L12 Ni3Ge [Pm-3m], on the lattice of Ni3Si by WC => maximum local spin moment 0.000 μ_B
ordered Ge$_{0.25}$Si$_{0.75}$ [P3m1], -0.5% uniaxial strain along [0001] by GFN1-xTB (tight binding) => average electron effective mass 0.30 m0
CuZnO$_2$ [I$\bar{4}$2d] by AM05 (remark: doubtful: the smearing may have much effect on the result) => density of states within about 0.2 eV of the Fermi energy 0.928 states/eV per atom, spin polarization near E$_F$ -3.81 %, maximum local spin moment 0.094 μ_B
stishovite (SiO$_2$) by LDA => volume per atom 7.7 Å³ per atom [measured: volume 7.75 Å³/atom (diffraction)]